Computed values

Calculations on ZrS2 [P63mc] with HSE06+D3 yield a lattice parameter a of 3.663 Å, a unit-cell parameter c of 12.13 Å, a D_calc of 3.661 g/cm3, an average nearest-neighbor distance ⟨dNN⟩ of 2.556 Å, a shortest Zr nearest-neighbour distance of 2.556 Å and a longest Zr bond length in the first coordination shell of 2.556 Å. Experiment gives ZrS2 (hexagonal, P-3m1) a density of 3.82 g/cm³ (298 K).

Calculations on monoclinic NO2 [P21/c] with r2SCAN+D3(BJ) (remark: doubtful) yield a lattice parameter a of 5.901 Å, a lattice constant b of 4.655 Å, an average nearest-neighbor distance ⟨dNN⟩ of 1.185 Å, a shortest N nearest-neighbour distance of 1.184 Å and a longest N bond length in the first coordination shell of 1.186 Å. As measured, it has a = 5.917, b = 4.758 Å (diffraction, on the paper's own axes).

Calculations on ordered In2Se2.5S0.5 [Cm] (+2.4% uniaxial deformation along [010]) with r2SCAN+D3(BJ) yield a lattice parameter a of 18.80 Å, a lattice constant b of 4.003 Å, a unit-cell parameter c of 6.873 Å, a D_calc of 5.720 g/cm3, an average nearest-neighbor distance ⟨dNN⟩ of 2.603 Å and a shortest Se nearest-neighbour distance of 2.616 Å.

With hybrid DFT (HSE06), we obtain for CaPb2SnTe4 [P2/m] (+1.2% uniaxial strain along [001]) a lattice parameter a of 7.871 Å, a lattice constant b of 4.546 Å, a unit-cell parameter c of 8.008 Å, a D_calc of 6.660 g/cm3, an average nearest-neighbor distance ⟨dNN⟩ of 3.212 Å and a shortest Pb nearest-neighbour distance of 3.262 Å.

With DFT-PBEsol, we obtain for YAgS2 [P2/m] a lattice parameter a of 6.483 Å, a lattice constant b of 3.997 Å, a unit-cell parameter c of 6.888 Å, a D_calc of 4.856 g/cm3, an average nearest-neighbor distance ⟨dNN⟩ of 2.545 Å and a β (conventional cell) of 91.13 deg.

With DFT-PBEsol, we obtain for GaO [Immm] ((001) biaxial strain, ε = +1.5%) a lattice parameter a of 3.327 Å, a lattice constant b of 4.034 Å, a unit-cell parameter c of 8.167 Å, a D_calc of 5.195 g/cm3, an average nearest-neighbor distance ⟨dNN⟩ of 1.955 Å and a shortest O nearest-neighbour distance of 1.955 Å.

With DFT (r2SCAN), we obtain for Ti2CoAl2 [I4mm] a lattice parameter a of 2.799 Å, a unit-cell parameter c of 18.44 Å, a D_calc of 4.795 g/cm3, an average nearest-neighbor distance ⟨dNN⟩ of 2.611 Å and an avg. distance from Co to its 12 NNs of 2.598 Å.

With DFT (r2SCAN), we obtain for RbRaF6 [Pm-3] a lattice parameter a of 5.194 Å, a D_calc of 5.042 g/cm3, an average nearest-neighbor distance ⟨dNN⟩ of 2.261 Å, a shortest Ra nearest-neighbour distance of 2.791 Å and a longest Ra bond length in the first coordination shell of 2.791 Å.

With DFT (r2SCAN), we obtain for SrPtP [P-6m2] a lattice parameter a of 4.097 Å, a unit-cell parameter c of 4.543 Å, a D_calc of 7.888 g/cm3 and an average nearest-neighbor distance ⟨dNN⟩ of 2.670 Å.

With DFT (r2SCAN), we obtain for MoCr8 [I4/mmm] a lattice parameter a of 8.614 Å, a unit-cell parameter c of 2.876 Å, a D_calc of 7.969 g/cm3 and an average nearest-neighbor distance ⟨dNN⟩ of 2.436 Å.

Calculations on BaZn [Pm-3m] with DFT (r2SCAN) yield a lattice parameter a of 4.080 Å, a D_calc of 4.955 g/cm3, an average nearest-neighbor distance ⟨dNN⟩ of 3.534 Å and a shortest Zn nearest-neighbor distance of 3.534 Å. In the lab, BaZn (Pm-3m) shows a = 4.09 Å (CsCl type).

Calculations on AgAlSe2 [P3m1] ((0001) biaxial strain, ε = -1%) with DFT (r2SCAN) yield a lattice parameter a of 3.683 Å, a unit-cell parameter c of 7.172 Å, a D_calc of 5.772 g/cm3, an average nearest-neighbor distance ⟨dNN⟩ of 2.538 Å, a shortest Ag nearest-neighbour distance of 2.536 Å and a longest Ag bond length in the first coordination shell of 2.791 Å. In experiments on unstrained AgAlSe2 (chalcopyrite, I-42d), the density is 5.07 g/cm³ (X-ray).

Calculations on CaMnCr4Se8 [F-43m] (-1% uniaxial strain along [111]) with hybrid DFT (HSE06) yield a lattice parameter a of 10.88 Å, a D_calc of 4.822 g/cm3, an average nearest-neighbor distance ⟨dNN⟩ of 2.559 Å, a shortest Ca nearest-neighbour distance of 2.701 Å, a longest Ca bond length in the first coordination shell of 2.705 Å and a mean strain normal to the load axis of 0.325 %.

With hybrid DFT (HSE06), we obtain for ordered Mg0.25Cd0.5Hg0.25Te [Pm] a lattice parameter a of 7.988 Å, a lattice constant b of 4.635 Å, a unit-cell parameter c of 8.000 Å, a D_calc of 5.703 g/cm3, an average nearest-neighbor distance ⟨dNN⟩ of 2.820 Å and a β (conventional cell) of 109.3 deg.

With DFT (r2SCAN), we obtain for w-BN [P63mc] (-3% uniaxial deformation along [11-20]) a lattice parameter a of 2.536 Å, a unit-cell parameter c of 4.218 Å, a D_calc of 3.573 g/cm3, an average nearest-neighbor distance ⟨dNN⟩ of 1.536 Å, a shortest N nearest-neighbour distance of 1.536 Å and a longest N bond length in the first coordination shell of 1.578 Å. Measurements on unstrained BN (wurtzite (B4), P63mc) find a = 2.55, c = 4.215 Å (X-ray powder diffraction). Measurements on unstrained BN (wurtzite, P63mc) find a density of 3.48 g/cm³ (300 K).

With r2SCAN+D3(BJ), we obtain for Y3C2 [R-3m] a lattice parameter a of 3.616 Å, a unit-cell parameter c of 27.96 Å, a D_calc of 4.574 g/cm3 and an average nearest-neighbor distance ⟨dNN⟩ of 2.427 Å.

Calculations on CaMg2Sb2 [P-3m1] (pressure: 2 GPa) with DFT-PBEsol yield a lattice parameter a of 4.586 Å, a unit-cell parameter c of 7.327 Å, a D_calc of 4.135 g/cm3, an average nearest-neighbor distance ⟨dNN⟩ of 2.884 Å, a shortest Mg nearest-neighbour distance of 2.811 Å and a longest Mg bond length in the first coordination shell of 2.880 Å. Experimentally, CaMg2Sb2 (Al2CaSi2 type, P-3m1) at ambient pressure has a density of 3.95 g/cm³ (direct density measurement). Experimentally, CaMg2Sb2 (P-3m1) at ambient pressure has a = 4.649, c = 7.561 Å (polycrystal, powder X-ray diffraction).

With DFT-PBEsol, we obtain for yavapaiite-type BaGeP2O8 a lattice parameter a of 7.976 Å, a lattice constant b of 5.099 Å, a unit-cell parameter c of 7.692 Å, a D_calc of 4.261 g/cm3, an average nearest-neighbor distance ⟨dNN⟩ of 1.667 Å and a β (conventional cell) of 94.92 deg.

With DFT (r2SCAN), we obtain for BeZn3Te4 [I-42m] (+2% biaxial strain in the (001) plane) a lattice parameter a of 6.122 Å, a unit-cell parameter c of 11.73 Å, a D_calc of 5.406 g/cm3, an average nearest-neighbor distance ⟨dNN⟩ of 2.551 Å, a shortest Te nearest-neighbour distance of 2.486 Å and a longest Te bond length in the first coordination shell of 2.677 Å.

Calculations on 3R-CuAlO2 (+2% uniaxial deformation along [0001]) with DFT (r2SCAN) yield a lattice parameter a of 2.832 Å, a unit-cell parameter c of 17.31 Å, a D_calc of 5.077 g/cm3, an average nearest-neighbor distance ⟨dNN⟩ of 1.903 Å, a shortest Cu nearest-neighbour distance of 1.901 Å and a longest Cu bond length in the first coordination shell of 1.901 Å. Measurements on unstrained CuAlO2 (delafossite, R-3m) find a = 2.854, c = 16.926 Å (single crystal, hexagonal setting, single-crystal X-ray diffraction). Measurements on unstrained CuAlO2 (rhombohedral, R-3m) find a density of 5.104 g/cm³ (X-ray).

Calculations on Ba4BiSb3O10 [P1] with DFT-PBEsol (remark: doubtful) yield a lattice parameter a of 6.002 Å.

Calculations on RbSr2TaO5 [Immm] with DFT (r2SCAN) yield a lattice parameter a of 4.017 Å, a lattice constant b of 6.286 Å, a unit-cell parameter c of 11.46 Å, a D_calc of 5.986 g/cm3 and an average nearest-neighbor distance ⟨dNN⟩ of 2.222 Å.

With HSE06+D3, we obtain for LaF2I [R-3m] a lattice parameter a of 4.210 Å, a unit-cell parameter c of 35.04 Å, a D_calc of 5.628 g/cm3 and an average nearest-neighbor distance ⟨dNN⟩ of 2.647 Å.

With DFT (r2SCAN), we obtain for MgCdS2 [P1] a lattice parameter a of 3.906 Å, a lattice constant b of 6.328 Å, a unit-cell parameter c of 7.777 Å, a D_calc of 3.571 g/cm3, an average nearest-neighbor distance ⟨dNN⟩ of 2.468 Å and an avg. distance from S to its 4 NNs of 2.511 Å.

With DFT (r2SCAN), we obtain for ordered Sc0.5In0.5N [P4/nmm] ((001) biaxial strain, ε = +1.5%) a lattice parameter a of 3.294 Å, a unit-cell parameter c of 9.071 Å, a D_calc of 6.335 g/cm3, an average nearest-neighbor distance ⟨dNN⟩ of 2.236 Å, a shortest N nearest-neighbour distance of 2.185 Å and a longest N bond length in the first coordination shell of 2.330 Å.

Calculations on ordered AlP0.5As0.5 [P-4m2] (+2.4% uniaxial deformation along [001]) with DFT (r2SCAN) yield a lattice parameter a of 3.911 Å, a unit-cell parameter c of 5.707 Å, a D_calc of 3.041 g/cm3, an average nearest-neighbor distance ⟨dNN⟩ of 2.407 Å, a shortest As nearest-neighbour distance of 2.448 Å and a longest As bond length in the first coordination shell of 2.448 Å.

With DFT (r2SCAN), we obtain for BaLaRu2Ge2 [P4mm] a lattice parameter a of 4.350 Å, a unit-cell parameter c of 7.886 Å, a D_calc of 6.941 g/cm3 and an average nearest-neighbor distance ⟨dNN⟩ of 2.729 Å.

Calculations on AlB2As3 [P3m1] with DFT (r2SCAN) yield a lattice parameter a of 3.580 Å, a unit-cell parameter c of 8.991 Å, a D_calc of 4.550 g/cm3 and an average nearest-neighbor distance ⟨dNN⟩ of 2.131 Å.

Calculations on K2AgIrCl6 [P-3m1] (+1% uniaxial strain along [1-100]) with hybrid DFT (HSE06) yield a lattice parameter a of 7.025 Å, a unit-cell parameter c of 6.874 Å, a D_calc of 3.363 g/cm3, an average nearest-neighbor distance ⟨dNN⟩ of 2.575 Å, a shortest Cl nearest-neighbour distance of 2.354 Å and a longest Cl bond length in the first coordination shell of 2.355 Å.

With DFT-PBEsol, we obtain for rock-salt SrSe a lattice parameter a of 6.195 Å, a D_calc of 4.653 g/cm3, an average nearest-neighbor distance ⟨dNN⟩ of 3.098 Å and an avg. distance from Sr to its 6 NNs of 3.098 Å. Measurements on it find a = 6.236 Å (powder, X-ray diffraction) and a density of 4.54 g/cm³.

With HSE06+D3, we obtain for Pb2CdI6 [P-31m] a lattice parameter a of 7.827 Å, a unit-cell parameter c of 7.155 Å, a D_calc of 5.635 g/cm3, an average nearest-neighbor distance ⟨dNN⟩ of 3.072 Å, a shortest Pb nearest-neighbour distance of 3.232 Å and a longest Pb bond length in the first coordination shell of 3.232 Å.

With hybrid DFT (HSE06), we obtain for ordered MgHf0.5Ti0.5N2 [P2/m] a lattice parameter a of 5.342 Å, a lattice constant b of 3.090 Å, a unit-cell parameter c of 5.343 Å, a D_calc of 6.609 g/cm3, an average nearest-neighbor distance ⟨dNN⟩ of 2.142 Å and a β (conventional cell) of 109.4 deg.